Q: What does LDA give for rhombohedral Bi2Se3 in R-3m (-4.5% uniaxial strain along [0001])?
A: The mean atomic volume is 26.7 Å3/atom.
As measured, unstrained Bi2Se3 (R-3m) has a volume of 28.38 Å³/atom (diffraction).

Task: estimate the LDA result for InBSb2 in #115 (+1.6% [001] uniaxial strain).
Answer: mean atomic volume 24.5 Å3/atom

Task: estimate the HISS result for Rh2CoSb in I4/mmm.
Answer: mean atomic volume 14.6 Å3/atom

Task: estimate the r2SCAN-L result for ZrVAg in #129 (pressure: 2.5 GPa).
Answer: mean atomic volume 17.7 Å3/atom

Task: estimate the r2SCAN result for Cu4Zr2Se3S3 in #8.
Answer: mean atomic volume 20.2 Å3/atom

Q: What does LDA give for Li2SrSnTe3Se in #8?
A: The mean atomic volume is 28.1 Å3/atom.

Task: estimate the HISS result for RbSnInCl6 in P312.
Answer: mean atomic volume 34.1 Å3/atom

Task: estimate the LDA result for GaH3 in Immm.
Answer: mean atomic volume 8.8 Å3/atom

Q: What does HSE06 give for TaW in #67?
A: The mean atomic volume is 16.8 Å3/atom.

Task: estimate the PBEsol+D3 result for Mg5SeTe4 in #119 ((001) biaxial strain, ε = -1%).
Answer: mean atomic volume 31.4 Å3/atom

Q: What does PBEsol give for ZnPtSn in #216?
A: The mean atomic volume is 19.3 Å3/atom.

Q: What does MACE-MPA-0 (machine-learned potential) give for cadmium diarsenide (CdAs2) in #164?
A: The mean atomic volume is 23.3 Å3/atom.